Simulation summary

Boltzmann equation in the hybrid HSE06 gives AlTaO4 (aluminum tantalate) in C2/m, no. 12 (temperature: 300) an average κL at 300 K (HSE06, BTE) of 17.63 W/(m K), a lowest directional lattice thermal conductivity at 300 K from the Boltzmann transport equation with HSE06 of 14.49 W/(m K), a max-to-min anisotropy ratio of the phonon thermal conductivity at 300 K from HSE06 BTE calculations of 1.59, a HSE06 mean relative line width of the phonon modes at 300 K from the Peierls-Boltzmann equation of 1.38 % and a relative coherence contribution to the lattice thermal conductivity at 300 K (BTE, HSE06) of 1.76 %. Experiment gives it a thermal conductivity of 3.9 W/(m K) (polycrystal, 94.5% dense, 298 K, laser flash with DSC heat capacity).
Boltzmann equation in the hybrid HSE06 predicts that AgAl3As2Te2 in P-4m2 (temperature: 300) has an average κL at 300 K (HSE06, BTE) of 3.38 W/(m K), a lowest directional lattice thermal conductivity at 300 K from the Boltzmann transport equation with HSE06 of 1.49 W/(m K), a max-to-min anisotropy ratio of the phonon thermal conductivity at 300 K from HSE06 BTE calculations of 2.91, a HSE06 mean relative line width of the phonon modes at 300 K from the Peierls-Boltzmann equation of 1.68 % and a relative coherence contribution to the lattice thermal conductivity at 300 K (BTE, HSE06) of 2.65 %.
Boltzmann equation in the hybrid HSE06 gives beta-Mg3As2 in P-3m1 (temperature: 300) an average κL at 300 K (HSE06, BTE) of 1.92 W/(m K), a lowest directional lattice thermal conductivity at 300 K from the Boltzmann transport equation with HSE06 of 1.83 W/(m K), a max-to-min anisotropy ratio of the phonon thermal conductivity at 300 K from HSE06 BTE calculations of 1.15, a HSE06 mean relative line width of the phonon modes at 300 K from the Peierls-Boltzmann equation of 4.94 % and a relative coherence contribution to the lattice thermal conductivity at 300 K (BTE, HSE06) of 11.11 %.
Boltzmann equation in the hybrid HSE06 predicts that Sr3Sc4O9 in R3, no. 146 (temperature: 300) has an average κL at 300 K (HSE06, BTE) of 2.40 W/(m K), a lowest directional lattice thermal conductivity at 300 K from the Boltzmann transport equation with HSE06 of 2.21 W/(m K), a max-to-min anisotropy ratio of the phonon thermal conductivity at 300 K from HSE06 BTE calculations of 1.26, a HSE06 mean relative line width of the phonon modes at 300 K from the Peierls-Boltzmann equation of 3.78 % and a relative coherence contribution to the lattice thermal conductivity at 300 K (BTE, HSE06) of 27.97 %.
Boltzmann equation in the hybrid HSE06 predicts that MgTa4VO12 in P1, no. 1 (temperature: 300) (remark: without scattering by spins) has an average κL at 300 K (HSE06, BTE) of 8.06 W/(m K), a lowest directional lattice thermal conductivity at 300 K from the Boltzmann transport equation with HSE06 of 6.47 W/(m K) and a max-to-min anisotropy ratio of the phonon thermal conductivity at 300 K from HSE06 BTE calculations of 1.46.
Boltzmann equation in the hybrid HSE06 gives HfWO4 in I4_1/amd, no. 141 (temperature: 300) (remark: without scattering by spins) an average κL at 300 K (HSE06, BTE) of 16.22 W/(m K), a lowest directional lattice thermal conductivity at 300 K from the Boltzmann transport equation with HSE06 of 15.86 W/(m K) and a max-to-min anisotropy ratio of the phonon thermal conductivity at 300 K from HSE06 BTE calculations of 1.03.
Boltzmann equation in the hybrid HSE06 predicts that B4C in Cm (temperature: 300) has an average κL at 300 K (HSE06, BTE) of 175.52 W/(m K), a lowest directional lattice thermal conductivity at 300 K from the Boltzmann transport equation with HSE06 of 162.89 W/(m K), a max-to-min anisotropy ratio of the phonon thermal conductivity at 300 K from HSE06 BTE calculations of 1.17, a HSE06 mean relative line width of the phonon modes at 300 K from the Peierls-Boltzmann equation of 0.17 % and a relative coherence contribution to the lattice thermal conductivity at 300 K (BTE, HSE06) of 0.19 %. In the lab, B4C (B4C type, R-3m) shows a thermal conductivity of 27 W/(m K).
Boltzmann equation in the hybrid HSE06 predicts that orthorhombic YF3 in Pnma (temperature: 300) (remark: relaxed again to a c axis 6% longer than its try's) has an average κL at 300 K (HSE06, BTE) of 4.02 W/(m K), a lowest directional lattice thermal conductivity at 300 K from the Boltzmann transport equation with HSE06 of 2.86 W/(m K), a max-to-min anisotropy ratio of the phonon thermal conductivity at 300 K from HSE06 BTE calculations of 1.73, a HSE06 mean relative line width of the phonon modes at 300 K from the Peierls-Boltzmann equation of 3.20 % and a relative coherence contribution to the lattice thermal conductivity at 300 K (BTE, HSE06) of 12.95 %.
Boltzmann equation in the hybrid HSE06 gives HfTiO4 in P21212 (temperature: 300) an average κL at 300 K (HSE06, BTE) of 4.33 W/(m K), a lowest directional lattice thermal conductivity at 300 K from the Boltzmann transport equation with HSE06 of 2.95 W/(m K), a max-to-min anisotropy ratio of the phonon thermal conductivity at 300 K from HSE06 BTE calculations of 1.88, a HSE06 mean relative line width of the phonon modes at 300 K from the Peierls-Boltzmann equation of 3.90 % and a relative coherence contribution to the lattice thermal conductivity at 300 K (BTE, HSE06) of 14.00 %.
Boltzmann equation in the hybrid HSE06 gives zinc-blende magnesium sulfide (temperature: 300) an average κL at 300 K (HSE06, BTE) of 42.28 W/(m K), a lowest directional lattice thermal conductivity at 300 K from the Boltzmann transport equation with HSE06 of 42.28 W/(m K), a max-to-min anisotropy ratio of the phonon thermal conductivity at 300 K from HSE06 BTE calculations of 1.00 and a HSE06 mean relative line width of the phonon modes at 300 K from the Peierls-Boltzmann equation of 0.65 %.
Boltzmann equation in the hybrid HSE06+D3 gives AlSiS in R-3m (temperature: 300) an average κL at 300 K (HSE06, BTE) of 28.70 W/(m K), a lowest directional lattice thermal conductivity at 300 K from the Boltzmann transport equation with HSE06 of 4.57 W/(m K), a max-to-min anisotropy ratio of the phonon thermal conductivity at 300 K from HSE06 BTE calculations of 8.92, a HSE06 mean relative line width of the phonon modes at 300 K from the Peierls-Boltzmann equation of 0.52 % and a relative coherence contribution to the lattice thermal conductivity at 300 K (BTE, HSE06) of 0.27 %.
Boltzmann equation in the hybrid HSE06 predicts that ordered ZnTe0.5S0.5 in I-42d, no. 122 (temperature: 300) has an average κL at 300 K (HSE06, BTE) of 13.64 W/(m K), a lowest directional lattice thermal conductivity at 300 K from the Boltzmann transport equation with HSE06 of 13.48 W/(m K), a max-to-min anisotropy ratio of the phonon thermal conductivity at 300 K from HSE06 BTE calculations of 1.03, an average frequency-normalised phonon broadening at 300 K at the HSE06 level of 1.6 % and a relative coherence contribution to the lattice thermal conductivity at 300 K (BTE, HSE06) of 0.95 %.